Computed values

monoclinic rubidium potassium copper antimonide Rb₃KCu₂Sb₂ [Pm, monoclinic], -3.6% uniaxial strain along [100] | PBEsol | theoretical minimum direct band gap: 1.071 eV
monoclinic hafnium molybdenum zirconium nitride HfMoZr₄N₆ [Pm, monoclinic], -1.2% uniaxial strain along [001] | HISS+SOC | density of states N(E) averaged over approximately EF ± 0.4 eV: 0.252 states/eV per atom
monoclinic C₁₄H₂₄Si₂ [C2/m, monoclinic] | r2SCAN (remark: doubtful) | direction-averaged hole mass mh (harmonic mean): 3.004 m0
tetragonal NbMoPt₆ intermetallic [P4/mmm, tetragonal], -1% biaxial strain in the (001) plane | PBEsol | density of states N(E) averaged over approximately EF ± 0.2 eV: 0.988 states/eV per atom | spin polarization P close to the Fermi level: 35.60 % | largest local magnetic moment (spin contribution): 1.419 Bohr magnetons | strain energy per atom: 3.682 meV/atom | average in-plane stress (tensile positive): -3.709 GPa
tetragonal Ca₅Cd₄Sn intermetallic [P4/mmm, tetragonal] | MACE-MPA-0 (machine-learned potential) | E_form: -0.43 eV per atom
Ga4BP5 [R3m] | r2SCAN+D3(BJ) | electron effective mass: 0.24 m0
tetragonal Fe₂PtAl₃ intermetallic [P4/mmm, tetragonal] | SOGGA | E_form: -0.59 eV per atom
rhombohedral Au₃NbS₃Se [R3m, rhombohedral] | r2SCAN | Debye temperature from elastic constants: 187.8 K
hexagonal ScAl₂Ga₆ intermetallic [P6/mmm, hexagonal] | PBEsol | average volume per atom: 17.2 Å^3/atom
trigonal ScHf₃C₂Te₂ [P3m1, trigonal] | WC | density of states N(E) averaged over approximately EF ± 0.2 eV: 0.318 states/eV per atom
HfW3N2 [P4mm] | r2SCAN | theoretical E_gap: 0.00 eV
monoclinic tin lead oxide Sn₃PbO₈ [Pm, monoclinic], +2% biaxial strain in the (001) plane | CAM-B3LYP | theoretical E_gap: 4.47 eV
monoclinic tantalum cobalt telluride TaCoTe₂ [P2₁/c, monoclinic], at 1.5 GPa | r2SCAN+D3(BJ) | average volume per atom: 21.5 Å^3/atom; vs experiment: TaCoTe2 (P21/c) at ambient pressure: volume = 22.21 Å³/atom (298 K, diffraction)
V5Ir [Cmmm], at 4 GPa | r2SCAN | maximum first-shell Ir–neighbour separation r_max: 2.596 angstrom | ΔV/V0: -1.641 %
rhombohedral magnesium lead sulfide MgPb₄S₅ [R-3m, rhombohedral], -0.5% uniaxial strain along [11-20] | r2SCAN | average volume per atom: 24.8 Å^3/atom
21H-SiC [P3m1], -3% biaxial strain in the (0001) plane | AM05 | theoretical minimum direct band gap: 2.539 eV; vs experiment: unstrained SiC (cubic, F-43m): smallest direct gap = 6.0 eV (300 K)